{"compound": "delafossite YCuO2", "space_group": "R-3m", "system": "+1% (11-20) biaxial strain", "method": "DFT (PBEsol)", "elastic strain energy [meV per atom]": 2.441, "average of the two in-plane principal stresses (tension taken as positive) [GPa]": 2.580}
{"compound": "monoclinic K3NaTe4O10", "space_group": "Pm", "method": "AM05", "electron effective mass m* [mₑ]": 1.20}
{"compound": "cubic SnC2N4", "space_group": "Pn-3m", "method": "DFT (r2SCAN)", "volume [Å³/atom]": 27.7}
{"compound": "fluorite-type PtSn2", "system": "+1.2% (110) biaxial strain", "method": "hybrid DFT (HSE06)", "lowest zone-center optical phonon frequency (negative if imaginary) [1/cm]": 119.6}
{"compound": "cubic Cs6OTe2", "space_group": "Fm-3m", "method": "r2SCAN+D3(BJ)-ATM", "directionally averaged hole effective mass (harmonic mean) [mₑ]": 0.642}
{"compound": "tetragonal Ta2NbGe2", "space_group": "P4/mbm", "method": "PET-OMAD-S (machine-learned potential)", "lowest zone-center optical phonon frequency (negative if imaginary) [1/cm]": 68.49}
{"compound": "monoclinic Mg2SiGeN4", "space_group": "Pc", "method": "DFT (r2SCAN)", "average distance d_avg from Si to the 4 nearest atoms [Å]": 1.751, "average distance d_avg from Ge to the 4 nearest atoms [Å]": 1.861}
{"compound": "trigonal SrMgSbH", "space_group": "P3m1", "method": "DFT (r2SCAN)", "formation enthalpy [eV/atom]": -0.81}
{"compound": "tetragonal KCu4S3", "space_group": "P4/mmm", "method": "DFT (r2SCAN)", "remark": "doubtful: the average over energy may be far from the value at the Fermi level itself, and can even change the other way", "average DOS within approximately ±0.2 eV of the Fermi level [states/eV per atom]": 0.488}
{"compound": "tetragonal MgCd4O5", "space_group": "I-4", "system": "-0.75% axial strain in the [001] direction", "method": "DFT (r2SCAN)", "computed band gap Eg [eV]": 0.69}
{"compound": "monoclinic Li3BrICl", "space_group": "Cc", "method": "DFT (r2SCAN)", "cell parameter a [Å]": 7.261, "cell parameter along the b axis [Å]": 12.51, "unit-cell parameter c [Å]": 7.225, "crystallographic density Dx [g/cm³]": 2.825, "mean distance to the closest neighbouring atom [Å]": 2.470, "conventional unit cell angle β [°]": 109.6}
{"compound": "rhombohedral SrAl2Sb2", "space_group": "R-3m", "method": "DFT (PBEsol)", "remark": "without LO-TO splitting", "top zone-centre optical mode [1/cm]": 394}
{"compound": "hexagonal InS", "space_group": "P-6m2", "method": "rVV10", "volume [Å³/atom]": 27.2, "lab value": "InS (Pnnm): volume = 23.29 Å³/atom (diffraction)"}
{"compound": "monoclinic Na2LaInTe4", "space_group": "P2/m", "method": "hybrid DFT (HSE06)", "computed minimum direct energy gap [eV]": 0.596}
{"compound": "orthorhombic Cs4Br3I", "space_group": "Cmmm", "method": "hybrid DFT (HSE06)", "computed band gap Eg [eV]": 5.00}
{"compound": "BiCuO4", "space_group": "Cmmm", "system": "+0.5% biaxial strain in the (001) plane", "method": "DFT (PBEsol)", "remark": "without LO-TO splitting", "top zone-centre optical mode [1/cm]": 579}
{"compound": "orthorhombic CuCrO2", "space_group": "Cmcm", "system": "-1.5% axial strain in the [100] direction", "method": "B3PW91", "total magnetic moment per atom [Bohr magnetons per atom]": 0.00}
{"compound": "orthorhombic MoIr5", "space_group": "Cmmm", "system": "under 8 GPa", "method": "DFT (PBEsol)", "volume [Å³/atom]": 13.9}
{"compound": "tetragonal Zr2MoPd", "space_group": "P4/mmm", "system": "at the lattice parameters of Ta2MoPd", "method": "MS2", "computed band gap Eg [eV]": 0.00}
{"compound": "tetragonal AgZn2GaSe4", "space_group": "I-42m", "system": "+2.4% uniaxial deformation along [110], cell otherwise fixed", "method": "DFT (PBEsol)", "remark": "without LO-TO splitting", "top zone-centre optical mode [1/cm]": 238}
{"compound": "tetragonal PtPd2Mg", "space_group": "P4/mmm", "method": "vdW-DF3-opt2", "average DOS within approximately ±0.2 eV of the Fermi level [states/eV per atom]": 0.948, "avg. Fermi velocity vF [10⁵ m/s]": 3.477}
{"compound": "rhombohedral NaScAg2Cl6", "space_group": "R3", "method": "PET-OMAD-S (machine-learned potential)", "bulk modulus B [GPa]": 33}
{"compound": "Cs2MnI5Br", "space_group": "I4mm", "method": "PET-OMat-S (machine-learned potential)", "bulk modulus B [GPa]": 7}
{"compound": "chalcopyrite CuInSe2", "space_group": "I-42d", "system": "under 1 GPa", "method": "DFT (r2SCAN)", "cell parameter a [Å]": 5.773, "unit-cell parameter c [Å]": 11.61, "crystallographic density Dx [g/cm³]": 5.772, "mean distance to the closest neighbouring atom [Å]": 2.458, "d_min(In–first shell) [Å]": 2.609, "longest center-to-vertex distance in the In coordination polyhedron [Å]": 2.609, "lab value": "CuInSe2 (I-42d) at ambient pressure: a = 5.781, c = 11.642 Å, density = 5.75 g/cm³"}